First-principles data

Crystal & Symmetry & Case & Functional & Remark & Highest phonon wavenumber at q = 0 (without LO–TO splitting) [cm-1] & experiment \\
\hline
anatase TiO$_2$ & - & +0.75% [100] uniaxial strain & r²SCAN & without LO-TO splitting & 629 & unstrained TiO2 (anatase, I41/amd): highest zone-centre phonon 639 cm⁻¹ (powder, Raman) \\
PtTa & Pmma, no. 51 & - & HSE & without LO-TO splitting & 180 & - \\